We ran DFT-HSE06 on h-ScN (P6$_{3}$/mmc, No. 194) and found that its calculated band gap is 1.47 eV. As measured, ScN (Fm-3m) has a band gap of 0.9 eV.
When CaSnS$_{2}$ (R-3m, No. 166) is calculated with DFT-PBEsol, the calculated band gap is 1.12 eV.
We ran DFT-r2SCAN on Pb2ZrTiO6 (P4mm) (+2.4% biaxial strain in the (001) plane, other dimensions held) and found that its calculated band gap is 2.13 eV.
We ran DFT-HSE06 on InCu$_{7}$O$_{4}$ (C2/m, No. 12) and found that its calculated band gap is 1.35 eV.
We ran AM05 on CuInGeSe$_{4}$ (I-4, No. 82) (biaxially strained by -2% in the (001) plane) and found that its calculated band gap is 0.63 eV. As measured, unstrained CuInGeSe4 (tetragonal) has a band gap of 1.26 eV.
When HfTiVN$_{3}$ (I4mm, No. 107) (biaxially strained by +2.4% in the (001) plane) is calculated with rev-vdW-DF2, the calculated band gap is 0.00 eV.
When 2H-InAs (biaxially strained by +2% in the (0001) plane, cell otherwise fixed) is calculated with DFT-PBEsol, the calculated band gap is 0.00 eV. Measurements on InAs (wurtzite, P63mc) find a band gap of 0.44 eV (nanostructure, 300 K, polarized photocurrent spectroscopy).
When HfSnO$_{4}$ (R-3m, No. 166) is calculated with DFT-PBEsol, the calculated band gap is 1.76 eV.
When MnFePt$_{2}$ (Pmmm, No. 47) is calculated with revPBE, the calculated band gap is 0.00 eV.
When Ge$_{2}$Si (P3m1, No. 156) (uniaxially strained by +1.5% along [11-20]) is calculated with HSE06@PBE, the calculated band gap is 0.82 eV.
When LiCl (P6$_{3}$mc, No. 186) is calculated with DFT-PBEsol, the calculated band gap is 5.84 eV. In the lab, LiCl (rock salt, Fm-3m) shows a band gap of 9.4 eV (mostly low-temperature values).
We ran DFT-HSE06 on a nanosheet of In$_{2}$TeSe and found that its calculated band gap is 1.87 eV.
When MnNiCl2I2 (Cm) (+2.4% uniaxial strain along [001]) is calculated with r2SCAN+rVV10, the calculated band gap is 0.75 eV.
We ran HSEsol on Rb2SrGeI6 (P4/mmm) (at 1.5 GPa) and found that its calculated band gap is 1.72 eV.
When MoCr$_{6}$Co (P-6m2, No. 187) (at the lattice parameters of MoRe$_{6}$Co) is calculated with vdW-DF-cx (remark: doubtful), the calculated band gap is 0.00 eV.
When Sn$_{2}$Si$_{4}$C$_{5}$Ge (P3m1, No. 156) (biaxially strained by +1% in the (0001) plane) is calculated with DFT (LDA), the calculated band gap is 0.00 eV.
When TaNb$_{3}$C$_{4}$ (P-6m2, No. 187) is calculated with revPBE, the calculated band gap is 0.00 eV.
When Ti$_{3}$CoSi$_{4}$ (Pmmm, No. 47) (at 16 GPa) is calculated with DFT-PBE, the calculated band gap is 0.00 eV.
We ran AM05 on wurtzite AlP (P6$_{3}$mc, No. 186) and found that its calculated band gap is 1.85 eV. Measurements on AlP (adamantine, F-43m) find a band gap of 2.41 eV (300 K).
We ran HSE06@PBE on a nanosheet of In$_{2}$GaSe$_{2}$S and found that its calculated band gap is 2.42 eV.
We ran DFT-r2SCAN on PbHfO$_{2}$S (P4/mmm, No. 123) (at 3 GPa) and found that its calculated band gap is 1.76 eV.
We ran GW (G0W0 from PBE) on NaLi5Sb2 (P3m1) and found that its calculated band gap is 1.29 eV.
When Sn$_{4}$SiGe$_{5}$ (Imm2, No. 44) (biaxially strained by -1.5% in the (001) plane) is calculated with DFT (LDA), the calculated band gap is 0.00 eV.
When In$_{2}$Mn$_{2}$N$_{3}$Cl$_{3}$ (P-6m2, No. 187) is calculated with DFT-PBE, the calculated band gap is 0.00 eV.